Simulation summary

* (110) Cu3Ag surface in P4/mmm, 11.4 Å film: HSE06 hybrid DFT calculated energy gap 0.00 eV
* SnSSe, neutral Va_{Sn} center (next to 4 S and 2 Se) in a sheet, 24-atom cell: rSCAN electron affinity (EA) 5.22 eV
* rhombohedral double perovskite TaBiBa2O6, Li_{Ta} center, 1 in 4: GGA-PBEsol calculated largest eigenvalue gap in the neighborhood of the Fermi level 1.725 eV, calculated energy of the lowest unoccupied state relative to the highest occupied state 0.000 eV [expt.: TaBiBa2O6 (R-3): band gap = 3.2 eV (film, 40 nm, optical absorption)]
* (001) CdBaO2 surface in Pnma, 17.9 Å film: HSE06 hybrid DFT calculated lowest direct bandgap 2.562 eV
* Zn3Ni2Ge in Fd-3m, Pt_{Ni} center, 1 in 8: PET-OMat-S (machine-learned potential) substitution energy -0.18 eV
* ilmenite CdSnO3 in R-3: DD-RSH-CAM calculated largest eigenvalue gap in the neighborhood of the Fermi level 4.024 eV, calculated energy of the lowest unoccupied state relative to the highest occupied state 4.024 eV [expt.: band gap = 3.07 eV (ilmenite)]
* Sn2Au3Sb2 in C2/m: GGA-PBEsol calculated energy gap 0.00 eV
* (11-20) CaAl2Si2-type Mg2BaAs2 surface, 11.2 Å film: HSE06 hybrid DFT E_vac − E_VBM 4.33 eV
* Mn6BGe2 in P31m, neutral Va_{Ge} center, 27-atom cell: HSE06 hybrid DFT average DOS within approximately ±0.4 eV of the Fermi level 0.336 states/eV per atom, spin polarization near E_F -49.35 %, total magnetization of the cell 63.13 μ_B, largest atomic spin magnetic moment 3.929 μ_B
* Ca3Sr3As4P2 in P-62m, Sn_{P} center, 1 in 6: HSE06 hybrid DFT largest atomic spin magnetic moment 0.183 μ_B
* Pt3Co8 in C2/m: r²SCAN+rVV10 (remark: doubtful: it includes the strain energy of another functional's geometry) formation energy -0.08 eV atom⁻¹
* (010) Cd2MgSe3 surface in Imm2, 19.2 Å film: GGA-PBEsol E_vac − E_VBM 6.00 eV